Calculated properties

Hf4CuZn3 in P4/mmm | GGA-PBEsol | elastic constant C33: 151.4 GPa | elastic constant C44: 72.08 GPa | Poisson's ratio (Hill average): 0.362 | longitudinal speed of sound in a polycrystal: 3.930 km/s | transverse speed of sound in a polycrystal: 1.829 km/s | elastic Debye temperature: 238.2 K
Zr4NbGa3 in I4/mcm | GGA-PBEsol | elastic constant C33: 206.2 GPa | elastic constant C44: 37.15 GPa | Poisson's ratio (Hill average): 0.311 | longitudinal speed of sound in a polycrystal: 5.239 km/s | transverse speed of sound in a polycrystal: 2.743 km/s | elastic Debye temperature: 344.2 K
TaNb4Si3 in I4/mcm | GGA-PBEsol | elastic constant C33: 357.8 GPa | elastic constant C44: 92.23 GPa | Poisson's ratio (Hill average): 0.264 | longitudinal speed of sound in a polycrystal: 6.574 km/s | transverse speed of sound in a polycrystal: 3.723 km/s | elastic Debye temperature: 492.2 K
Sc2Pd2Sn in R-3m | GGA-PBEsol | elastic constant C33: 198.0 GPa | elastic constant C44: 34.64 GPa | Poisson's ratio (Hill average): 0.344 | longitudinal speed of sound in a polycrystal: 4.587 km/s | transverse speed of sound in a polycrystal: 2.235 km/s | elastic Debye temperature: 286.3 K
RuPb2 in I4/mcm | r²SCAN | elastic constant C33: 150.9 GPa | elastic constant C44: 39.57 GPa | Poisson's ratio (Hill average): 0.309 | longitudinal speed of sound in a polycrystal: 3.507 km/s | transverse speed of sound in a polycrystal: 1.845 km/s | elastic Debye temperature: 219.9 K
BaSrSnGeN4 in I-4 | GGA-PBEsol | elastic constant C33: 90.70 GPa | elastic constant C44: 49.91 GPa | highest zone-centre vibration of the computed cell: 704.6 cm⁻¹ | energy of mixing from BaSrSn2N4 and BaSrGe2N4 in the I-4 structure: 16.25 meV/atom | Poisson's ratio (Hill average): 0.322 | longitudinal speed of sound in a polycrystal: 4.992 km/s
MgCd2HgTe4 in I-4 | GGA-PBEsol | elastic constant C33: 50.53 GPa | elastic constant C44: 18.63 GPa | Poisson's ratio (Hill average): 0.351 | longitudinal speed of sound in a polycrystal: 3.145 km/s | transverse speed of sound in a polycrystal: 1.507 km/s | elastic Debye temperature: 155.6 K
YRu2Zn2C in P4/mmm | HSE | elastic constant C33: 241.6 GPa | elastic constant C44: 65.92 GPa | Poisson's ratio (Hill average): 0.267
Cd7HgSe7Te in P3m1 | GGA-PBEsol | elastic constant C33: 79.66 GPa | elastic constant C44: 12.29 GPa | Poisson's ratio (Hill average): 0.370
Zr8C5N3 in R-3m | HSE | elastic constant C33: 497.5 GPa | elastic constant C44: 192.8 GPa | Poisson's ratio (Hill average): 0.198
CaY2AlO in P4/mmm | HISS | elastic constant C33: 140.8 GPa | elastic constant C44: 64.47 GPa | Poisson's ratio (Hill average): 0.201 | longitudinal speed of sound in a polycrystal: 6.251 km/s | transverse speed of sound in a polycrystal: 3.824 km/s | elastic Debye temperature: 454.0 K
Ni3In in I4/mmm | GGA-PBEsol | elastic constant C33: 209.6 GPa | elastic constant C44: 93.11 GPa | Poisson's ratio (Hill average): 0.352 | longitudinal speed of sound in a polycrystal: 5.152 km/s | transverse speed of sound in a polycrystal: 2.464 km/s | elastic Debye temperature: 355.8 K; vs expt.: Ni3In (P63/mmc): Debye temperature 297 K (single crystal, calorimetric, low-temperature specific heat)
RuRh4Pt7 in P-3m1 | GGA-PBEsol | elastic constant C33: 483.6 GPa | elastic constant C44: 104.2 GPa | Poisson's ratio (Hill average): 0.329
BaMnRhP2 in I-4m2 | GGA-PBEsol | elastic constant C33: 109.5 GPa | elastic constant C44: 46.20 GPa | Poisson's ratio (Hill average): 0.256 | longitudinal speed of sound in a polycrystal: 5.115 km/s | transverse speed of sound in a polycrystal: 2.929 km/s | elastic Debye temperature: 366.1 K
SrHfIr2Al in I-4m2 | GGA-PBEsol | elastic constant C33: 198.2 GPa | elastic constant C44: 36.87 GPa | Poisson's ratio (Hill average): 0.353 | longitudinal speed of sound in a polycrystal: 4.029 km/s | transverse speed of sound in a polycrystal: 1.921 km/s | elastic Debye temperature: 235.6 K
CaLaNi4Ge2 in P-6m2 | GGA-PBEsol | elastic constant C33: 117.8 GPa | elastic constant C44: 21.40 GPa | Poisson's ratio (Hill average): 0.305 | longitudinal speed of sound in a polycrystal: 4.637 km/s | transverse speed of sound in a polycrystal: 2.458 km/s | elastic Debye temperature: 316.0 K
Mg6Pd2Zn in P-3m1 | GGA-PBEsol | elastic constant C33: 125.9 GPa | elastic constant C44: 21.58 GPa | Poisson's ratio (Hill average): 0.312 | longitudinal speed of sound in a polycrystal: 4.785 km/s | transverse speed of sound in a polycrystal: 2.500 km/s | elastic Debye temperature: 320.1 K
MgZn2HgTe4 in I-4 | GGA-PBEsol | elastic constant C33: 57.05 GPa | elastic constant C44: 23.62 GPa | highest zone-centre vibration of the computed cell: 248.7 cm⁻¹ | Poisson's ratio (Hill average): 0.326 | longitudinal speed of sound in a polycrystal: 3.392 km/s | transverse speed of sound in a polycrystal: 1.724 km/s
Ca4Cu in P-421c | GGA-PBEsol | elastic constant C33: 41.04 GPa | elastic constant C44: 4.08 GPa | Poisson's ratio (Hill average): 0.337
La4PdAg3 in P4/mmm | GGA-PBEsol | elastic constant C33: 72.04 GPa | elastic constant C44: 18.26 GPa | Poisson's ratio (Hill average): 0.397 | longitudinal speed of sound in a polycrystal: 3.163 km/s | transverse speed of sound in a polycrystal: 1.305 km/s | elastic Debye temperature: 149.0 K
LaSc2NO2 in P-3m1 | GGA-PBEsol | elastic constant C33: 317.2 GPa | elastic constant C44: 130.4 GPa | Poisson's ratio (Hill average): 0.210 | longitudinal speed of sound in a polycrystal: 7.554 km/s | transverse speed of sound in a polycrystal: 4.575 km/s | elastic Debye temperature: 647.8 K
YNi4Sb2 in P4_2/mnm | GGA-PBEsol | elastic constant C33: 233.7 GPa | elastic constant C44: 62.36 GPa | Poisson's ratio (Hill average): 0.334 | longitudinal speed of sound in a polycrystal: 4.933 km/s | transverse speed of sound in a polycrystal: 2.461 km/s | elastic Debye temperature: 328.1 K
ScIn2AlN4 in R3m | GGA-PBEsol | elastic constant C33: 412.0 GPa | elastic constant C44: 108.5 GPa | Poisson's ratio (Hill average): 0.257 | longitudinal speed of sound in a polycrystal: 7.365 km/s | transverse speed of sound in a polycrystal: 4.213 km/s | elastic Debye temperature: 623.9 K
HfNb3Mo2N6 in P3m1 | GGA-PBEsol | elastic constant C33: 602.1 GPa | elastic constant C44: 133.5 GPa | Poisson's ratio (Hill average): 0.288